First-principles data

| Compound | Symmetry | Case | Method | Remark | Result | measured |
|---|---|---|---|---|---|---|
| B2 LiAg | - | - | PET-OMat-S (machine-learned potential) | - | GH 11.90 GPa; E_VRH 32.44 GPa; elastic stiffness c11 43.28 GPa; elastic stiffness c12 37.59 GPa; elastic stiffness c44 27.51 GPa; isotropic Poisson ratio (VRH) 0.363 | - |
| Pb2TiSnO6 | I4mm | +0.8% (001) biaxial strain | DFT (LDA) | - | electron effective mass m* 0.30 m0 | - |
| CaF2 | Fm-3m | - | HSE06@PBE | - | theoretical bandgap energy 9.48 eV | band gap 12.0 eV |
| zinc-blende InSb | F-43m | -1% uniaxial strain along [111] | DFT (r2SCAN) | - | lattice constant a 6.545 angstrom; volumetric mass density 5.605 g/cm^3; average nearest-neighbor distance 2.827 angstrom; min. In–1NN distance 2.827 angstrom; longest In bond length in the first coordination shell 2.837 angstrom; average lateral strain 0.260 % | unstrained InSb (F-43m): a = 6.48 Å (300 K), density 5.77 g/cm³ (300 K) |
| Sn2PtS5Se | P3m1 | - | DFT (LDA) | - | directionally averaged hole effective mass (harmonic mean) 1.061 m0 | - |
| Pd2Ge | P63/mmc | at 3 GPa | DFT (PBE) | - | density of states within about 0.2 eV of the Fermi energy 0.536 states/eV per atom | - |
| MoTeO4 | Cmmm | - | DFT (PBEsol) | - | magnetic moment 0.33 Bohr magnetons per atom | - |
| Cs3TaO8 | I-42m | - | LAK | - | theoretical bandgap energy 4.07 eV | - |
| TiF3 | - | free-standing 2D crystal, ε_biax = -2% in plane | DFT (r2SCAN) | - | average nearest-neighbor distance 1.978 angstrom; distance between the outermost atomic planes 2.053 angstrom; min. F–1NN distance 1.978 angstrom; longest F bond length in the first coordination shell 1.978 angstrom | - |
| LuScTaNbO8 | P2 | (010) plane strained biaxially by +4.5%, remaining dimensions unchanged | DFT (PBEsol) | - | theoretical bandgap energy 3.27 eV | - |
| Cs4IrPtF12 | P-3m1 | - | PW91 | - | magnetic moment 0.06 Bohr magnetons per atom | - |
| TaMo2CN2 | P-6m2 | - | PET-OMAD-S (machine-learned potential) | - | elastic stiffness c44 195.4 GPa; isotropic Poisson ratio (VRH) 0.256; polycrystalline P-wave velocity 7.332 km/s; transverse sound velocity vt of the polycrystalline aggregate 4.202 km/s; Debye temperature from elastic constants 640.3 K | - |
| K2Se3 | Cmc21 | - | DFT (r2SCAN) | without LO-TO splitting | top zone-centre optical mode 250 cm^-1 | - |
| ScAl3C3 | P63/mmc | - | PET-OMAD-S (machine-learned potential) | - | volume per atom 11.5 A^3/atom | volume 11.68 Å³/atom (diffraction) |
| Cu6GaPb | Pmm2 | -3% axial strain along [100] at fixed cross-section | PET-OMat-S (machine-learned potential) | - | ΔE vs. the undeformed cell 7.381 meV/atom; tension-positive uniaxial stress -5.750 GPa | - |
| BiSeBr | Pnma | lattice parameters set to BiSBr values | r2SCAN+D3(BJ) | - | theoretical Eg^dir 2.026 eV | BiSeBr (Pnma): smallest direct gap 1.54 eV (film, room-temperature photoluminescence peak) |